According to PET-OMAD-S (machine-learned potential), fluorite-type PtSn2 [Fm-3m] has a volume of 22.4 Å³ per atom. When it is measured, the volume is 22.19 Å³/atom (diffraction).
According to DFT (r2SCAN), TiW7 [Cmmm] has a volume of 15.9 Å³ per atom.
At the DFT (LDA) level, BiSbSeTe₂ [R3m] shows a volume of 30.1 Å³ per atom.
At the SevenNet-0 (machine-learned potential) level, rutile IrO₂ shows a volume of 11.0 Å³ per atom. When IrO2 (P42/mnm) is measured, the volume is 10.68 Å³/atom (diffraction).
According to DFT (PBEsol), orthorhombic CrB has a volume of 8.1 Å³ per atom. In the lab, it shows a volume of 8.50 Å³/atom (diffraction).
At the DFT (PBEsol) level, L12 PtNi₃ [Pm3̄m] shows a volume of 11.7 Å³ per atom.
At the PW91 level, SrSi6 [Cmcm] shows a volume of 19.7 Å³ per atom.
At the revTPSS level, ordered PbTe₀.₇₅S₀.₂₅ [Pm3̄m] shows a volume of 32.4 Å³ per atom.